DFT results

When NbW3Se6Te2 (P3m1) is calculated with MN15-L, the DOS near E_F (about ±0.4 eV) is 0.261 states/eV per atom.
We ran HISS on a neutral F interstitial in Hg2Zn2Se3Te (P-4m2) (32-atom cell) (remark: doubtful) and found that its net spin magnetisation per cell is 1 μ_B.
We ran LDA on Mg2SnSiAs4 (I-4) and found that its cell volume per atom is 24.7 Å^3/atom.
When neutral antisite Ga on the Mn sublattice (Ga_{Mn}) in Mn3GaVSe8 (R3m) (26-atom simulation cell) is calculated with HSE06, the net spin magnetisation per cell is 22 μ_B and the maximum local spin moment is 4.093 μ_B.
We ran PBEsol on TiNb5Co3Ni3 (Imm2) and found that its heat of formation is -0.20 eV/atom.
When Rh6Bi3Te8Se (P1) (small pair separation) is calculated with r2SCAN+SOC (remark: doubtful: it includes the strain energy of another functional's geometry), the defect pairing energy (negative when pairing is favourable) is 0.030 eV.
We ran HSE06 on AgAl3AsPTe2 (I212121) and found that its density is 4.406 g/cm^3, its average nearest-neighbor distance ⟨d_NN⟩ is 2.515 angstrom, its length of lattice vector a is 5.788 angstrom, its b is 5.790 angstrom, its cell length c is 24.74 angstrom and its mean bond length at the As site for 4-fold coordination is 2.485 angstrom.
We ran HSE06 on Pb substituting for Li in Cs3Li3As2 (R-3m) (1 in 12) (remark: doubtful) and found that its theoretical maximum gap around the Fermi energy is 0.858 eV.
When the SrMoNiP2(100) surface (I-4m2) (3.9 Å thin film) is calculated with TM, the net magnetic moment μ is 0.38 μB/atom.
We ran r2SCAN+D3(BJ) on the (100) surface of ZrPt7Ge2 (I4/mmm) (8.0 Å film) and found that its work function is 4.93 eV.
We ran HSE03 on Ru2GeSn (P4/mmm) and found that its DOS near E_F (about ±0.4 eV) is 0.194 states/eV per atom.
When TaRu5Si4 (P4/mmm) is calculated with r2SCAN+D3(BJ)-ATM+SOC (remark: doubtful), the DOS near E_F (about ±0.2 eV) is 0.306 states/eV per atom.
We ran EAM (force field) on the (110) surface of Ti3Mo2Pt (P4/mmm) (4.4 Å film) and found that its specific surface energy is 1.70 J m⁻².
We ran PBEsol on MoPt3Cu2 (P4/mmm) and found that its heat of formation is -0.24 eV/atom.
When the Ni3Sn2Sb(100) surface (Cmcm) (5.9 Å thin film) is calculated with EV93 (remark: doubtful), the DOS near E_F (about ±0.2 eV) is 0.485 states/eV per atom.
We ran SevenNet-0 (machine-learned potential) on a neutral Co-site vacancy (v_{Co}) (site 1 of 4) in TiV2Co9 (P4/mmm) (48-atom supercell, elemental reference states) and found that its formation energy is 1.30 eV.
When neutral interstitial Si (Si_{i}) in X2-Sc2SiO5 (C2/c) (32-atom supercell, elemental reference states) is calculated with r2SCAN, the formation energy is 5.07 eV.
We ran PBEsol on As replacing Si (As_{Si}) in CeMo2CSi2 (P4/mmm) (1 in every 8 substituted) and found that its DOS near E_F (about ±0.4 eV) is 1.359 states/eV per atom.
We ran vdW-DF-C09 on Ba2LaRuO6 (P-1) (remark: not the ground state; doubtful: differences from other cells or methods may come from unequal k-meshes, smearings or other settings) and found that its maximum local spin moment is 1.857 μ_B. Experimentally, it has an ordered moment of 1.96 μB (powder, for Ru, neutron diffraction).
We ran PBEsol+DMFT on a neutral O interstitial (O_{i}) in Y2Fe3Al (R-3m) (24-atom simulation cell) and found that its max. long-lived d moment (PM state) is 1.561 μ_B and its maximum equal-time d-shell moment is 2.270 μ_B.
When Ge substituting for Sn in ZrAgZnSn (Pmmm) (1 in 8) is calculated with BEEF-vdW (remark: doubtful: it includes the strain energy of another functional's geometry), the substitution energy is -0.09 eV.
When the NbW4(110) surface (C2/m) (8.5 Å thin film) is calculated with HSE06, the DOS near E_F (about ±0.2 eV) is 0.576 states/eV per atom.
When the (100) surface of Pd2CuIn (I4/mmm) (4.1 Å film) is calculated with HSE06 (remark: doubtful), the work function is 4.61 eV.
We ran HSE06 on Co substituting for Sn in Ta3Sn (Pm-3n) (6.25% Co) and found that its DOS near E_F (about ±0.4 eV) is 0.747 states/eV per atom.